orthorhombic Ca1 Se3 Sn2 (Immm) was studied in r²SCAN+rVV10 (remark: without LO-TO splitting), where its highest-frequency Γ mode without LO–TO splitting equals 192 cm⁻¹.
trigonal Ba1 Ca1 Ga4 O8 (P-31m) was studied in DFT-r2SCAN (remark: without LO-TO splitting), where its highest-frequency Γ mode without LO–TO splitting equals 846 cm⁻¹.
rhombohedral ordered Mg0.75Zn0.25O (R-3m) was studied in DFT-r2SCAN (remark: without LO-TO splitting), where its highest-frequency Γ mode without LO–TO splitting equals 670 cm⁻¹.
tetragonal Bi2 Fe1 Hf2 Ni1 (I-42d) was studied in DFT-r2SCAN (remark: without LO-TO splitting), where its highest-frequency Γ mode without LO–TO splitting equals 262 cm⁻¹.
Within r²SCAN+rVV10, orthorhombic Ba1 Cu1 La1 Se1 Te2 (Cmcm) (remark: without LO-TO splitting) is found to have a highest-frequency Γ mode without LO–TO splitting of 183 cm⁻¹.
BiIn2SbTe4 (P2/m) was studied in r²SCAN+rVV10 (remark: without LO-TO splitting), where its highest-frequency Γ mode without LO–TO splitting equals 117 cm⁻¹.
Within r²SCAN+U+rVV10, tetragonal Br5 Co1 Cs3 (I4/mcm) (remark: without LO-TO splitting) is found to have a highest-frequency Γ mode without LO–TO splitting of 246 cm⁻¹.
Within r²SCAN+U, SrFeCr2O8 (C2/m) (remark: has imaginary modes; without LO-TO splitting) is found to have a highest-frequency Γ mode without LO–TO splitting of 965 cm⁻¹.
Within r²SCAN+rVV10, orthorhombic Cs1 Hg1 Pr1 Se3 (Cmcm) (remark: without LO-TO splitting) is found to have a highest-frequency Γ mode without LO–TO splitting of 189 cm⁻¹.
monoclinic CoC6O2N6H8 (C2/m) was studied in r²SCAN+rVV10 (remark: has imaginary modes; without LO-TO splitting), where its highest-frequency Γ mode without LO–TO splitting equals 3311 cm⁻¹.
Within DFT-r2SCAN, monoclinic AgSCN (remark: without LO-TO splitting) is found to have a highest-frequency Γ mode without LO–TO splitting of 2184 cm⁻¹. Experimentally, AgSCN (C2/c) has a highest zone-centre phonon of 2150 cm⁻¹ (powder, Raman).
Within r²SCAN+rVV10, monoclinic As3 Ba2 Zn2 (C2/m) (remark: without LO-TO splitting) is found to have a highest-frequency Γ mode without LO–TO splitting of 238 cm⁻¹.